crystal & symmetry & system & method & cell volume per atom [Å^3/atom] & experiment \\
\hline
tetragonal In$_{2}$AsN & I4/mcm & - & r²SCAN+rVV10 & 19.7 & - \\
tetragonal Cs$_{4}$PtAu$_{2}$ & I-42d & - & r2SCAN meta-GGA & 42.0 & - \\
monoclinic Ca$_{2}$MnAsO$_{6}$ & Cc & - & r2SCAN meta-GGA & 10.9 & - \\
Cs5Pt4In & I-4 & - & r2SCAN meta-GGA & 38.8 & - \\
orthorhombic CrVF$_{7}$ & C222$_{1}$ & - & r²SCAN+U+rVV10 & 11.2 & - \\
hexagonal Cr$_{3}$VS$_{8}$ & P6$_{3}$/mmc & - & r2SCAN meta-GGA & 18.0 & - \\
orthorhombic Ti$_{2}$RuO$_{5}$ & Pmn2$_{1}$ & - & r²SCAN+U & 10.7 & - \\
monoclinic LaRuF$_{7}$ & P2$_{1}$/c & - & r²SCAN+rVV10 & 15.5 & - \\
trigonal BaAg$_{3}$P & P3 & - & r2SCAN meta-GGA & 23.0 & - \\
BaMgAsF & P4/nmm & - & r²SCAN+rVV10 & 22.9 & - \\
Hf3O5(O2) & P21/c & - & r²SCAN+rVV10 & 11.1 & - \\
trigonal BaCo$_{4}$Pt$_{2}$ & P-3 & - & r2SCAN meta-GGA & 17.8 & - \\
tetragonal Cu$_{4}$SnTe$_{4}$ & P-4 & - & r²SCAN+rVV10 & 25.5 & - \\
La4CoFeTi2Ge2N6 & P-4m2 & - & DFT (PBEsol) & 15.2 & - \\
rhombohedral BiB$_{4}$N$_{4}$ & R-3m & - & vdW-DF3-opt2 & 14.0 & - \\
orthorhombic Ba$_{3}$FeWN$_{5}$ & Pnnm & - & r2SCAN meta-GGA & 20.4 & - \\
orthorhombic NiSi$_{3}$ & Cmcm & - & r2SCAN meta-GGA & 16.7 & - \\
tetragonal In$_{2}$SnTe & I-42d & - & r²SCAN+rVV10 & 36.0 & - \\
monoclinic AlGe$_{3}$N$_{5}$ & C2/m & - & HSE06 hybrid DFT & 11.9 & - \\
trigonal Cs$_{26}$Al$_{2}$P$_{6}$Te$_{7}$ & P-3 & - & r2SCAN meta-GGA & 47.6 & - \\
vasilite (Pd$_{16}$S$_{7}$) & - & no spin & r²SCAN+rVV10 & 15.6 & Pd16S7 (I-43m): volume = 15.48 Å³/atom (diffraction) \\
tetragonal AgZnAlO$_{3}$ & P4/nmm & - & r2SCAN meta-GGA & 11.6 & - \\
monoclinic CdAl$_{3}$Sb$_{5}$ & P2$_{1}$ & - & r²SCAN+rVV10 & 31.2 & - \\
Ca2CoO4 & Pnma & - & r2SCAN meta-GGA & 13.9 & - \\